First-principles data

Crystal, Space group, Theory, Cell volume per atom [Å^3/atom], measured
In2Te6Zn3, R3, HSE06+D3, 30.3, -
Na2Ca3AuSb3, Amm2, LAK, 27.9, -
α-GaGeTe, -, vdW-DF3-opt2, 28.1, -
AuI2Li, C2/c, r²SCAN+rVV10, 31.5, -
ice XI (H2O), -, r2SCAN meta-GGA, 10.1, volume 10.72 Å³/atom (diffraction)
AgIn3Se5, C222, r²SCAN+rVV10, 28.1, -
matlockite (ClFPb), -, GGA-PBEsol, 19.8, volume 20.32 Å³/atom (diffraction)
Al9Au, Cmcm, r2SCAN meta-GGA, 16.7, -
AsCsMg, P4/nmm, r²SCAN+rVV10, 30.2, -
inverse perovskite CInSc3, -, r2SCAN meta-GGA, 18.8, -
BiITe, P-3m1, optB86b-vdW, 38.2, -
Ba2BiVO6, Cmc21, r2SCAN meta-GGA, 18.9, -
BaN2, C2/c, r²SCAN+rVV10, 18.1, "volume 18.37 Å³/atom (295 K, diffraction)"
F6FeLi3, R3, HSE06 hybrid DFT, 10.0, -
ClSeTl3, Cmcm, r²SCAN+rVV10, 32.3, -
N8Pb2Si5, Pmn21, r2SCAN meta-GGA, 12.3, -
SSe2Zr, P21/m, r²SCAN+rVV10, 22.8, -
K2PdS2, Immm, r²SCAN+rVV10, 23.6, -
TlIn3I4, Pm, r²SCAN+rVV10, 36.6, -
ZnNbF6, Fm-3m, r2SCAN meta-GGA, 16.0, -
CdZr(BO3)2, P312, r²SCAN+rVV10, 11.0, -
LiRu2Si2, I4/mmm, r2SCAN meta-GGA, 15.7, -
Dy2Sc3S6, P-31c, r2SCAN meta-GGA, 21.3, -
GaK2Pb6, P-3m1, r2SCAN meta-GGA, 32.5, -
Cl3InSr, Cmc21, r²SCAN+rVV10, 30.2, -
NaYCr2O8, I-4m2, r2SCAN meta-GGA, 13.2, -
GeSbTe3, R3m, optB86b-vdW, 29.9, -
CaMgTl2, Fm-3m, r2SCAN meta-GGA, 25.9, -
Li7Pb2, P-3m1, r2SCAN meta-GGA, 18.5, volume 18.66 Å³/atom (diffraction)
Pt3B, Cm, r2SCAN meta-GGA, 13.6, -
cubic perovskite CsF3Hg, -, r²SCAN+rVV10, 18.9, volume 19.09 Å³/atom (diffraction)
BCl4Rb, I41/a, r²SCAN+rVV10, 26.5, -